DFT results

V3Mn (space group Pm-3n); DFT (PBE); average volume per atom: 13 A^3/atom
Ca2Pb (space group Pnma); DFT (PBE); average volume per atom: 33 A^3/atom
LiZn3 (space group Pm-3m); DFT (r2SCAN); magnetic moment: 0.0 μB per atom
alpha-MnS; hybrid DFT (HSE06); magnetic moment: 0.0 μB per atom
RbTiTe2 (space group R3m); r2SCAN+rVV10; average volume per atom: 30 A^3/atom
lithium niobite (LiNbO2), no spin; DFT (r2SCAN); formation energy per atom: -2.6 eV atom⁻¹
Tb3HO4 (space group P-6m2); DFT (r2SCAN) (remark: 4f moments left out); magnetic moment: 0.0 μB per atom
ZnTe (space group R3m); DFT (PBE); ρ: 6.04 g/cm3; E_compound − E_competing phases: 307 meV per atom; E_coh: 1.92 eV atom⁻¹; electronic DOS g(EF): 0.12 per eV per atom [measured: ZnTe (F-43m): density 5.636 g/cm³ (300 K), cohesive energy 2.28 eV per atom (printed per chemical bond, four bonds per atom pair)]
ScTiCu3Al (space group R3m), no spin; DFT (r2SCAN); average volume per atom: 15 A^3/atom
Fe4ZrN5 (space group P3m1); DFT (r2SCAN); magnetic moment: 0.0 μB per atom
eta-UO3; hybrid DFT (HSE06); calculated energy band gap: 3.8 eV [measured: UO3 (phase not stated): band gap 2.3 eV]
Ba2MnTcO6 (space group P-3m1); r2SCAN+U; average volume per atom: 14 A^3/atom
3C-SiC (space group F-43m), start: r²SCAN; GW (G0W0 from r2SCAN); calculated energy band gap: 2.6 eV [measured: band gap 2.3 eV (β (cubic, 3C))]
RbAg2EuTe4 (space group P4mm); r2SCAN+rVV10; shear modulus G: 17 GPa; E: 43 GPa
tetragonal YC2 (space group I4/mmm); DFT (PBE); formation energy per atom: -0.2 eV atom⁻¹ [measured: formation enthalpy -90.9 kJ/mol (give or take 0.059, at 298 K, by Knudsen effusion mass spectrometry)]
TiSCl (space group P-3m1); rev-vdW-DF2 (remark: the magnetic order is undecided); magnetic moment: 0.3 μB per atom
CsAcMgTe3 (space group Cmcm); DFT (PBEsol); formation energy per atom: -1.3 eV atom⁻¹
LiCa2Mg (space group Fm-3m); DFT (r2SCAN); magnetic moment: 0.0 μB per atom
SrCa3Sn2 (space group I-42d); DFT (r2SCAN); average volume per atom: 38 A^3/atom
CuBrCl (space group Cm); DFT (r2SCAN); formation energy per atom: -0.6 eV atom⁻¹
Tl3La2Br15 (space group R32); r2SCAN+rVV10; formation energy per atom: -1.2 eV atom⁻¹
RbU2O6 (space group Pmc21); DFT (r2SCAN); average volume per atom: 18 A^3/atom
Fr3SnBr5 (space group P4/mmm); hybrid DFT (HSE06); calculated Eg (direct): 1.36 eV
Sc3Pt5 (space group P4/mmm); DFT (PBE); average volume per atom: 17 A^3/atom